Formula & Space group & System & experiment & Functional & Remark & Result \\
\hline
rhombohedral scandium tin phosphide Sc$_2$SnP & R$\bar{3}$m & - & - & HISS & - & density of states within about 0.2 eV of the Fermi level 0.281 states/eV per atom; mean Fermi velocity 6.344 10⁵ m/s; shear modulus (Hill average) 46.42 GPa; Young's modulus (Hill average) 117.9 GPa; elastic constant C11 140.8 GPa; elastic constant C12 46.55 GPa \\
Nb3CN2 & I4/mmm & - & - & PBEsol & without LO-TO splitting & highest zone-center phonon frequency 649 cm-1 \\
BaSrHf2O6 & R3 & at 10 GPa & - & HSE06 & - & computed smallest direct gap 6.300 eV \\
ceria (ceric oxide) & - & uniaxial strain ε = -1.5% along [001] & unstrained CeO2 (Fm-3m): volume 13.18 Å³/atom (298 K, diffraction) & PBEsol & - & volume 13.0 Å³/atom \\
Ba3SrC8 & C2 & +1.8% shear strain between [100] and [010] & - & HSE06 & - & mean distance to the nearest neighbour 1.797 Å; shortest distance from C to its first shell of neighbours 1.249 Å; longest distance from C to its first shell of neighbours 1.251 Å \\
monoclinic chromium copper telluride CrCuTe$_4$ & P2/m & (100) in-plane biaxial strain of +1.5% & - & HSE06 & - & computed band gap 0.00 eV \\
orthorhombic InGa$_6$As$_5$Sb$_2$ & Imm2 & - & - & PET-OMat-S (machine-learned potential) & - & volume 26.3 Å³/atom \\
tetragonal diiron carbide & I4/mcm & - & Fe2C (ε): saturation moment per atom 1.15 μB & PBEsol+SOC & - & net magnetic moment 1.18 μB/atom \\